Computed values

Rb3KHg2O4 (Amm2, no. 38) was studied in GGA-PBEsol, where its average distance between Rb and its 5 nearest neighbours equals 2.870 Å.
An isolated sheet of O1-CoO2 (4 monolayers) was studied in r2SCAN+D3(BJ), where its E_vac − E_F equals 8.08 eV.
Within PET-OMat-S (machine-learned potential), Te substituting for Sb in orthorhombic ZnSb (Pbca) (1 in 16) is found to have a substitution energy E_sub of -0.32 eV.
FeNi3ZnAl3 (P4mm, no. 99) was studied in GGA-PBE, where its wavenumber of the lowest-lying optical phonon at the Brillouin zone centre (negative if imaginary) equals 114.1 1/cm.
Selenium substituting for tellurium (site 3 of 3) in Au2PTe3I2 (Pm, no. 6) (doped with 8.33% selenium, biaxially strained by -1% in the ordered crystal's own (001) plane) was studied in GGA-PBE (remark: doubtful), where its N(E) within ~0.4 eV of E_F equals 0.343 states/eV per atom.
A neutral copper-site vacancy in IrCuAl2 (Cmme, no. 67) (periodic cell with 32 atoms) was studied in GGA-PBE, where its N(E) within ~0.4 eV of E_F equals 0.087 states/eV per atom.
Within PBE+D3, the (1 1 0) surface of B2 CuZn (slab thickness = 6.2 Å) is found to have a computed bandgap of 0.00 eV. In the lab, bulk CuZn (Pm-3m) shows a band gap of 0 eV (metallic, no gap).
Within GGA-PBE, the (1 0 0) surface of Sr2HfSnO6 (I4/m, no. 87) (slab thickness = 5.8 Å) is found to have an electron affinity (EA) of 2.50 eV.
The (11-20) surface of SrZrO2 (R3m, no. 160) (slab thickness = 3.6 Å) was studied in r²SCAN, where its γ_surf equals 0.48 J/m^2.
Within PBE+D3(BJ), an isolated sheet of SnCuO2 (P4mm, no. 99) (1 layer thick) is found to have an E_vac − E_F of 5.09 eV.
Within MS2, TiPdSi2 (Pmc21, no. 26) (remark: doubtful: it includes the strain energy of another functional's geometry) is found to have an E_form of -0.37 eV/atom.
Within r²SCAN, the (100) surface of Mn2RuPtP2 (Pmn21) (5.4 Å film) is found to have a N(E) within ~0.2 eV of E_F of 0.562 states/eV per atom, a spin polarisation near the Fermi level of -1.89 % and a maximum local spin moment of 3.699 Bohr magnetons.
B1 RbH was studied in GGA-PBE (remark: doubtful: it includes the strain energy of another functional's geometry), where its E_form equals -0.16 eV/atom. In experiments on RbH (Fm-3m), the formation enthalpy is -52.3 kJ/mol (powder, tabulated standard enthalpy of formation).
Zn4ZrSnSiGeN8 (P1, no. 1) was studied in PW91 (remark: doubtful: it includes the strain energy of another functional's geometry), where its E_form equals -0.43 eV/atom.
Na6CuAgO4 (R-3, no. 148) was studied in GGA-PBE, where its E_form equals -1.01 eV/atom.
In8SeS5 (P2/m) was studied in r2SCAN+D4, where its directional harmonic mean hole mass ⟨1/m_h*⟩⁻¹ equals 0.306 m_e.
The (10-10) surface of CoSe (P63/mmc, no. 194) (slab thickness = 9.2 Å) was studied in SevenNet-0 (machine-learned potential), where its γ_surf equals 0.31 J/m^2.
Within GGA-PBE, an isolated sheet of Hf3ZrSe8 is found to have a VBM depth below vacuum of 5.58 eV.
Tellurium substituting for antimony in Ga3PAsSb (P3m1, no. 156) (substitution level 1/4) was studied in GGA-PBE (remark: doubtful: it includes the strain energy of another functional's geometry), where its substitution energy E_sub equals 0.11 eV.
A neutral sulfur-on-selenium antisite in Zn2SeS (P-4m2, no. 115) (32-atom supercell, referenced to the pure elements) was studied in GGA-PBE, where its ΔE_f equals -0.20 eV.
Within TPSS, a neutral Si-on-Al antisite in LaAlSi (I41md) (30-atom cell, from the pure elements) (remark: doubtful: it includes the strain energy of another functional's geometry) is found to have a ΔE_f of 0.21 eV.
A neutral Hf vacancy in HfSnPtSe6 (P3m1) (36-atom cell, from the pure elements) was studied in PBE+D3(BJ), where its ΔE_f equals 6.26 eV.
Within GGA-PBEsol, the (010) surface of GeSi7 (Cmm2) (9.5 Å film, hydrogen-capped) is found to have a VBM depth below vacuum of 4.57 eV.
The (11-20) surface of AgAl (R-3m, no. 166) (slab thickness = 4.4 Å) was studied in GGA-PBE, where its γ_surf equals 0.97 J/m^2.